Calculated properties

When the (10-11) surface of hcp nickel (thickness t = 7.5 Å) is calculated with DFT (PBEsol), the work function Φ is 5.07 eV. Experimentally, Ni (A1 (fcc), Fm-3m) has a work function of 5.01 eV (photoelectric emission). We ran r2SCAN+D3(BJ) on a 2D sheet of ordered Sn0.8Ge0.2S0.8Se1.2 [Cm] (1 layer thick) and found that its nearest-neighbor distance averaged over all atoms is 2.580 Å, its out-of-plane distance between the outermost atoms is 3.388 Å, its a-axis lattice constant is 3.721 Å and its b-axis length is 32.05 Å. We ran r2SCAN meta-GGA on the (11-20) surface of YMnC2 [P63/mmc] (thickness t = 6.7 Å) (remark: doubtful) and found that its work function Φ is 2.70 eV. We ran r2SCAN meta-GGA on a Ni dopant on a Ru site (Ni_Ru) in Sc3Ru2Cu [P4/mmm] (dopant: Ni, 25%) and found that its a-axis lattice constant is 3.195 Å, its length of lattice vector c is 9.672 Å, its doped-site bond distance d_avg, averaged over the 14 nearest neighbours is 2.952 Å and its volume change per atom is -0.553 %. We ran r2SCAN meta-GGA on InGa2Sn [P4/nmm] and found that its cell volume per atom is 22.9 A^3/atom. When a neutral Mg monovacancy (V_Mg) (12-fold site) in Mg8LaZn4 [I4/mmm] (52 atoms/cell) is calculated with DFT-LDA, the near-Fermi-level density of states (DOS, window half-width ≈ 0.4 eV) is 0.385 states/eV per atom. We ran HSE06 hybrid DFT on the (100) surface of potassium borohydride [P42/nmc] (thickness t = 7.0 Å) and found that its EA is 1.00 eV. When a Cu dopant on a Fe site (Cu_Fe) in Heusler FeCo2Ga (1 in every 8 substituted) is calculated with PET-OMat-S (machine-learned potential), the substitution energy is 0.72 eV. When SrCuZnGe2 [P4/nmm] is calculated with HSE06 hybrid DFT (remark: doubtful: it includes the strain energy of another functional's geometry), the ΔH_f is -0.33 eV/atom. When D022 TaNi3 is calculated with SevenNet-l3i5 (machine-learned potential), the cell volume per atom is 12.4 A^3/atom. As measured, TaNi3 (I4/mmm) has a volume of 12.26 Å³/atom (diffraction). We ran SevenNet-0 (machine-learned potential) on ordered YAs0.2Sb0.8 [I4/mmm] and found that its elastic constant C44 is 13.41 GPa, its VRH Poisson's ratio is 0.336, its speed of sound (longitudinal, polycrystalline) is 4.013 km/s, its shear sound speed (polycrystalline) is 1.995 km/s and its Debye temperature Θ_D from the average sound velocity is 216.9 K. When a neutral W-on-Mo antisite in W2MoGe2Si4 [I4mm] (36-atom cell) is calculated with BEEF-vdW, the near-Fermi-level density of states (DOS, window half-width ≈ 0.4 eV) is 0.172 states/eV per atom.